DFT results

crystal	space group	system	observed	theory	remark	result
NbMo<sub>2</sub>Se<sub>2</sub>Te<sub>4</sub>	P3m1, No. 156	external pressure of 3 GPa	-	DFT-LDA	-	N(E) within ~0.2 eV of E<sub>F</sub> 0.423 states/eV per atom
W<sub>3</sub>Ru	Pm-3n, No. 223	at the lattice parameters of Ta<sub>3</sub>Ru	-	TPSS	-	N(E) within ~0.2 eV of E<sub>F</sub> 1.204 states/eV per atom
Hf<sub>3</sub>Zn<sub>2</sub>In	P4/mmm, No. 123	-	-	OFR2	-	N(E) within ~0.2 eV of E<sub>F</sub> 0.746 states/eV per atom
BaCaMg	I4mm, No. 107	biaxial ε<sub>∥</sub> = +1%, (110) plane	-	DFT (PBEsol)	-	N(E) within ~0.2 eV of E<sub>F</sub> 1.077 states/eV per atom; Fermi velocity averaged over the Fermi surface 3.221 10⁵ m/s; E<sub>strain</sub> 1.084 meV per atom; mean in-plane stress σ<sub>∥</sub> (positive = tensile) 0.392 GPa
NbTi<sub>3</sub>Sb<sub>2</sub>P<sub>2</sub>	P3m1, No. 156	-	-	TASK	-	N(E) within ~0.2 eV of E<sub>F</sub> 0.386 states/eV per atom
La2Ni2Ga	Immm	on the lattice of Y2Ni2Ga	-	DFT (PBEsol)	-	N(E) within ~0.2 eV of E<sub>F</sub> 0.714 states/eV per atom
VTiRh<sub>6</sub>	P4/mmm, No. 123	-	-	HSEsol	-	N(E) within ~0.2 eV of E<sub>F</sub> 0.395 states/eV per atom
YTi<sub>5</sub>Al<sub>4</sub>	P4/mmm, No. 123	-	-	r2SCAN meta-GGA	-	N(E) within ~0.2 eV of E<sub>F</sub> 0.917 states/eV per atom
Ta<sub>3</sub>TiW<sub>2</sub>C<sub>3</sub>	P3m1, No. 156	-	-	r2SCAN meta-GGA	-	N(E) within ~0.2 eV of E<sub>F</sub> 0.439 states/eV per atom
HfSn<sub>2</sub>	Cmcm, No. 63	ε<sub>biax</sub> = -2.25% in the (001) plane, all other strains zero	-	r2SCAN+rVV10	-	N(E) within ~0.2 eV of E<sub>F</sub> 0.314 states/eV per atom
Sc<sub>2</sub>RhAu	P4/mmm, No. 123	-	-	HSE06 hybrid DFT	doubtful: differences from other cells or methods may come from unequal k-meshes, smearings or other settings	N(E) within ~0.2 eV of E<sub>F</sub> 0.387 states/eV per atom
Pt<sub>4</sub>AuCuSn<sub>2</sub>	Amm2, No. 38	at the lattice parameters of Ni<sub>4</sub>AuCuSn<sub>2</sub>	-	r2SCAN meta-GGA	-	N(E) within ~0.2 eV of E<sub>F</sub> 0.369 states/eV per atom
Hg2Ga2S3Se	Cm	-	-	r2SCAN+rVV10	-	N(E) within ~0.2 eV of E<sub>F</sub> 0.371 states/eV per atom
Mo<sub>2</sub>NiGa	F-43m, No. 216	at the lattice parameters of Fe<sub>2</sub>NiGa	-	r2SCAN meta-GGA	doubtful: the cells may be in different spin or electronic states, so their differences needn't come from the stated change	N(E) within ~0.2 eV of E<sub>F</sub> 0.495 states/eV per atom; Fermi velocity averaged over the Fermi surface 3.789 10⁵ m/s
PdPt<sub>2</sub>Te<sub>3</sub>Se<sub>3</sub>	R3, No. 146	-	-	revTPSS	-	N(E) within ~0.2 eV of E<sub>F</sub> 0.391 states/eV per atom
CaMgAg<sub>4</sub>	F-43m, No. 216	-	-	DFT-LDA	-	N(E) within ~0.2 eV of E<sub>F</sub> 0.533 states/eV per atom
Au3Cu5	Cmmm	+2.4% biaxial strain in the (001) plane, other dimensions held	-	DFT (PBEsol)	-	N(E) within ~0.2 eV of E<sub>F</sub> 0.292 states/eV per atom; E<sub>strain</sub> 16.24 meV per atom; mean in-plane stress σ<sub>∥</sub> (positive = tensile) 7.461 GPa
MgY<sub>2</sub>Rh	P4/mmm, No. 123	-	-	HISS	-	N(E) within ~0.2 eV of E<sub>F</sub> 0.667 states/eV per atom
Ca<sub>2</sub>RhCuGa	Imm2, No. 44	external pressure of 1 GPa	-	HISS	-	N(E) within ~0.2 eV of E<sub>F</sub> 0.352 states/eV per atom
YCo<sub>4</sub>Ga	F-43m, No. 216	under uniaxial strain of -3% in the [001] direction	unstrained YCo4Ga (alloy, P6/mmm): ordered moment = 1.6 μB (for Co, 2 K, powder neutron diffraction)	AM05	-	N(E) within ~0.2 eV of E<sub>F</sub> 1.442 states/eV per atom; spin polarisation near the Fermi level -62.32 %; largest single-site spin moment (m<sub>max</sub>) 1.233 μB
MnAu<sub>2</sub>	I4/mmm, No. 139	-	ordered moment = 3 μB (CaC2 type, for Mn)	r2SCAN+rVV10	-	N(E) within ~0.2 eV of E<sub>F</sub> 0.305 states/eV per atom; Fermi velocity averaged over the Fermi surface 8.902 10⁵ m/s; spin polarisation near the Fermi level -9.00 %; largest single-site spin moment (m<sub>max</sub>) 4.193 μB
ordered Sn<sub>0.125</sub>Ge<sub>0.25</sub>Si<sub>0.625</sub>	P3m1, No. 156	-	-	SCAN	-	N(E) within ~0.2 eV of E<sub>F</sub> 0.111 states/eV per atom
SrCuNiZn<sub>2</sub>	Cmcm, No. 63	at the lattice parameters of SrNiAuZn<sub>2</sub>	-	r2SCAN meta-GGA	-	N(E) within ~0.2 eV of E<sub>F</sub> 0.524 states/eV per atom
Mn<sub>2</sub>Ge	P6<sub>3</sub>/mmc, No. 194	biaxial ε<sub>∥</sub> = +0.5%, (0001) plane	-	OFR2	-	N(E) within ~0.2 eV of E<sub>F</sub> 0.736 states/eV per atom; spin polarisation near the Fermi level -11.63 %; largest single-site spin moment (m<sub>max</sub>) 2.668 μB; E<sub>strain</sub> 0.770 meV per atom; mean in-plane stress σ<sub>∥</sub> (positive = tensile) 2.160 GPa